First-principles data

GFN1-xTB (tight binding) predicts that Pb6MgSe7 (space group R-3m) has an elastic constant C44 of 56.86 GPa. TPSS predicts that ordered W0.375Mo0.625N (space group P-6m2) (under 5 GPa) has a density of states within about 0.4 eV of the Fermi level of 0.377 states/eV per atom. PET-OMAD-S (machine-learned potential) predicts that ordered Sc0.25In0.5Al0.25N (space group P4mm) (+0.8% [110] uniaxial strain) has a volume of 11.4 Å³ per atom. PBEsol gives RuCoNiSi6 (space group Imm2) (at 8 GPa) a density of states within about 0.2 eV of the Fermi level of 0.316 states/eV per atom. r2SCAN gives BaTi2SnO6 (space group Fm-3m) a theoretical band gap of 1.71 eV. PBEsol predicts that ErMn2AlAs (space group I4mm) has a net moment of 1.31 μB per atom. PET-OMAD-S (machine-learned potential) predicts that ordered Ge1.5Si1.5N4 (space group P31c) has an energy of formation of -0.73 eV per atom. PBEsol gives InB2Sb3 (space group P3m1) (under 1.5 GPa) (remark: doubtful) a density of states within about 0.2 eV of the Fermi level of 0.334 states/eV per atom. Measurements on LiTaO3 (R3c) find a volume of 10.56 Å³/atom (diffraction). LDA gives ilmenite-type LiTaO3 a volume of 10.6 Å³ per atom. PBEsol predicts that a 2D form of ordered Hg0.5Zn0.5Br2 has an electron affinity of 4.67 eV. PBE+D3(BJ) gives Hg2NBr (space group R3m) (remark: without LO-TO splitting) a top optical phonon of 460 cm⁻¹. PBEsol predicts that Ge2N2O (space group Cmc21) has a hole mass (harmonic mean over directions) of 1.594 m_e. Measurements on SnO2 (rutile (cassiterite), P42/mnm) find a highest zone-centre phonon of 773 cm⁻¹ (Raman). PBEsol predicts that SnO2 (space group Fd-3m) (remark: without LO-TO splitting) has a top optical phonon of 953 cm⁻¹. PBEsol predicts that MnPdNi2 (space group R3m) (remark: not the ground state) has a volume of 11.8 Å³ per atom. PBEsol+U predicts that a 2D form of SnGeRhVTe6 has a net moment of 0.20 μB per atom. GW (G₀W₀@PBE) gives B2AsSb (space group P-4m2) (under biaxial strain of -2% in the (001) plane) a theoretical band gap of 1.04 eV. PBE+D3 gives CdHgPF (space group P-6m2) a theoretical band gap of 0.00 eV. MACE-MPA-0+D3(BJ) (machine-learned potential) gives ordered InSe0.5S0.5 (space group P-3m1) a shear modulus (Hill average) of 16.52 GPa, a Young's modulus (Hill average) of 42.49 GPa, an elastic constant C11 of 73.66 GPa, an elastic constant C12 of 27.66 GPa, an elastic constant C13 of 12.64 GPa and an elastic constant C33 of 52.85 GPa. In experiments on unstrained NiFe (P4/mmm), the volume is 11.49 Å³/atom (diffraction). MACE-MPA-0 (machine-learned potential) gives NiFe (space group R-3m) (-1% uniaxial strain along [0001]) a volume of 11.4 Å³ per atom. HSE06@PBE gives ordered SnS1.5Se0.5 (space group P3m1) (under 1 GPa) a theoretical smallest direct gap of 1.684 eV. PBEsol predicts that CaMg2Sb2 (space group P-3m1) (lattice parameters set to CaMg2Bi2 values) has an elastic Debye temperature of 271.2 K. MACE-MPA-0 (machine-learned potential) predicts that HfNb2VC4 (space group R3m) (under biaxial strain of +0.5% in the (0001) plane) has an energy relative to the unstrained cell of 0.922 meV/atom and a mean in-plane stress, positive in tension of 2.650 GPa. In experiments on SiO2 (amorphous), the electron mass is 0.5 m_e (film, tunnelling effective mass, thermally grown thin oxide, Fowler-Nordheim tunnelling). LDA gives orthorhombic tridymite (SiO2) (space group C2221) (+2% [010] uniaxial strain) a mean electron mass of 0.71 electron masses. PBEsol gives Fe7Co (space group Im-3m) (+2% biaxial strain parallel to (001), zero out-of-plane strain) a net moment of 2.28 μB per atom. PBE+U predicts that EuPtGa4 (space group P21/m) has an energy of formation of -0.59 eV per atom. PBE+U gives CrMnFe2O6 (space group P21/m) a largest spin moment on one atom of 4.250 μB. PBEsol predicts that CuAu-ordered GaAs0.5P0.5 (space group P-4m2) has a lowest optical phonon at the zone centre (negative if imaginary) of 82.70 cm⁻¹. HSE06 predicts that Cr2AlNbSe6 (space group R3) has a largest spin moment on one atom of 3.027 μB. PBEsol gives Rb2Pd3Se4 (space group Fddd) a volume of 26.4 Å³ per atom. MACE-MPA-0 (machine-learned potential) gives Ga6N5P (space group Cm) (+1.5% [010] uniaxial strain) an energy relative to the unstrained cell of 1.604 meV/atom and a uniaxial stress, positive in tension of 2.613 GPa. PBE predicts that ZrMn9In2 (space group P4/mbm) has a lattice constant a of 8.326 Å and a lattice constant c of 4.937 Å. PET-OMat-S (machine-learned potential) predicts that pilsenite (Bi4Te3) (space group R-3m) has an energy of formation of -0.16 eV per atom.